Within DFT (PBEsol), RbBaAs (P4/nmm) (on the lattice of RbBaSb) is found to have a calculated smallest direct gap of 0.477 eV.
Within PET-OMat-S (machine-learned potential), cubic perovskite BaMoO3 (Pm-3m) (+1% uniaxial strain along [001]) is found to have an energy relative to the unstrained cell of 0.568 meV/atom and a uniaxial stress, positive in tension of 1.079 GPa.
monoclinic Sc$_2$PS (C2/m, no. 12) was studied in HSE06 hybrid DFT, where its calculated band gap equals 0.00 eV.
Within TASK, monoclinic RaS$_2$ (C2/c, no. 15) (remark: doubtful) is found to have an electron effective mass of 0.57 m_e.
Within DFT (PBEsol), tetragonal TiGeAs (I4mm, no. 107) is found to have a density of states within about 0.2 eV of the Fermi level of 0.349 states/eV per atom, a mean Fermi velocity of 6.069 10⁵ m/s, a shear modulus (Hill average) of 109.8 GPa, a Young's modulus (Hill average) of 252.0 GPa, an elastic constant C11 of 227.4 GPa and an elastic constant C12 of 80.31 GPa.
tetragonal Ta$_4$MoC$_4$ (I4/m, no. 87) was studied in DFT (PBEsol), where its volume equals 11.7 Å³/atom.
hexagonal Zr$_3$Ti$_3$CuSe$_2$ (P-62m, no. 189) was studied in HISS, where its calculated band gap equals 0.00 eV.
Measurements on unstrained AlSb (F-43m) find a volume of 28.86 Å³/atom (diffraction). AlSb (F-43m) (+2.4% biaxial strain in the (110) plane) was studied in DFT-LDA, where its volume equals 29.4 Å³/atom.
As measured, Cd (P63/mmc) has a volume of 21.59 Å³/atom (diffraction). hcp Cd (P6$_3$/mmc, no. 194) was studied in DFT-LDA, where its volume equals 20.0 Å³/atom.
In experiments on Nb3B4 (Immm), the band gap is 0 eV (metallic, no gap). orthorhombic Nb$_3$B$_4$ (Immm, no. 71) was studied in HISS, where its calculated band gap equals 0.00 eV.
Within PET-OMAD-S (machine-learned potential), B19 WIr (Pmma) is found to have a formation energy of -0.31 eV/atom.
monoclinic GaAlB$_2$N$_4$ (Pm, no. 6) (-3% biaxial strain in the (010) plane) was studied in PBEsol on HSE06 bands + SOC, where its electron mobility at 300 K (mean over directions) equals 148.6 cm²/(V s), its electron mobility at 300 K (in the strained plane, on average) equals 95.32 cm²/(V s), its electron mobility at 300 K (normal to the strained plane) equals 255.0 cm²/(V s), its hole mobility at 300 K (mean over directions) equals 81.61 cm²/(V s), its hole mobility at 300 K (in the strained plane, on average) equals 38.22 cm²/(V s) and its hole mobility at 300 K (normal to the strained plane) equals 168.4 cm²/(V s).
tetragonal Sr$_2$BeN$_2$ (I4/mmm, no. 139) was studied in DFT (PBEsol), where its lowest optical phonon at the zone centre (negative if imaginary) equals 108.5 cm⁻¹.
cubic Mg$_4$SnGeO$_8$ (F-43m, no. 216) was studied in DFT (PBEsol), where its electron effective mass equals 0.29 m_e.
HfTeHBr (R3m) was studied in rev-vdW-DF2, where its hole mass (harmonic mean over directions) equals 0.730 m_e, its shear modulus (Hill average) equals 24.40 GPa, its Young's modulus (Hill average) equals 61.02 GPa, its elastic constant C11 equals 137.7 GPa and its elastic constant C12 equals 38.16 GPa.
As measured, unstrained SrO2 (I4/mmm) has a highest zone-centre phonon of 865 cm⁻¹ (powder, Raman). orthorhombic SrO$_2$ (Cmcm, no. 63) (-3% uniaxial strain along [100]) was studied in DFT-LDA (remark: without LO-TO splitting), where its highest zone-center phonon equals 927 cm-1.
rhombohedral ZnHgTi$_2$O$_6$ (R3, no. 146) was studied in CAM-B3LYP, where its volume equals 11.3 Å³/atom.
Within r2SCAN meta-GGA, orthorhombic MgPb$_2$Sn$_2$Se$_5$ (Imm2, no. 44) is found to have a lattice constant a of 4.195 Å, a lattice constant b of 6.042 Å, a lattice constant c of 21.31 Å, a density of 6.584 g/cm³ and a mean distance to the nearest neighbour of 2.909 Å.
Within SevenNet-0 (machine-learned potential), rhombohedral Ir$_6$Pb$_5$Ge (R32, no. 155) is found to have a transverse speed of sound in a polycrystal of 1.169 km/s and an elastic Debye temperature of 143.4 K.
Within DFT-LDA, NaLiZnSe2 (P3m1) is found to have an electron effective mass of 0.13 m_e.
Within DFT (PBEsol), hexagonal BeZn$_2$SeTe$_2$ (P6$_3$mc, no. 186) (remark: doubtful) is found to have a mean electronic relative permittivity of 7.945 and a long-wavelength refractive index (mean over directions) of 2.819.
monoclinic ScInAl$_2$N$_4$ (P2/m, no. 10) was studied in optB86b-vdW (remark: doubtful), where its hole mass (harmonic mean over directions) equals 0.568 m_e.
hexagonal Ta$_4$GaInC$_2$ (P-6m2, no. 187) (on the lattice of Ta4GaAlC2) was studied in DFT (PBEsol), where its density of states within about 0.2 eV of the Fermi level equals 0.377 states/eV per atom.
orthorhombic NbWRhCu (Pmm2, no. 25) was studied in DFT (PBEsol), where its volume equals 14.4 Å³/atom.
AuAgIn (P4/nmm) was studied in PET-OMat-S (machine-learned potential), where its formation energy equals -0.11 eV/atom.
hexagonal SrHOI (P6$_3$mc, no. 186) was studied in SevenNet-0 (machine-learned potential), where its volume equals 23.5 Å³/atom.
Within DFT (PBEsol), Ag2LaPtGa (I4mm) is found to have an elastic constant C33 of 154.8 GPa, an elastic constant C44 of 42.39 GPa, a Drude plasma energy (mean over directions) of 3.991 eV, a Drude plasma energy (in the basal plane) of 4.028 eV, a Drude plasma energy (along c) of 3.916 eV and a resistivity times mean free path, ρλ (mean over directions) of 18.73 10⁻¹⁶ Ω m².
Experimentally, unstrained Ti (P63/mmc) has a volume of 17.66 Å³/atom (diffraction). Ti (P6/mmm) (+2.4% uniaxial strain along [1-100]) was studied in spline MEAM (force field), where its volume equals 17.4 Å³/atom.
delafossite YCuO2 (R-3m) was studied in DFT-LDA, where its formation energy equals -2.61 eV/atom.
Y8Si5C (I-4) was studied in HSEsol, where its calculated band gap equals 0.00 eV.
orthorhombic TiAuAl (Immm, no. 71) was studied in DFT (PBEsol), where its longitudinal speed of sound in a polycrystal equals 4.872 km/s, its transverse speed of sound in a polycrystal equals 2.527 km/s and its elastic Debye temperature equals 334.8 K.
rhombohedral MoZn$_2$ (R-3m, no. 166) (on the lattice of MoPd2) was studied in r2SCAN meta-GGA, where its density of states within about 0.2 eV of the Fermi level equals 0.499 states/eV per atom, its mean Fermi velocity equals 5.081 10⁵ m/s, its Drude plasma energy (mean over directions) equals 5.105 eV, its Drude plasma energy (in the basal plane) equals 5.493 eV, its Drude plasma energy (along c) equals 4.224 eV and its resistivity times mean free path, ρλ (mean over directions) equals 10.80 10⁻¹⁶ Ω m².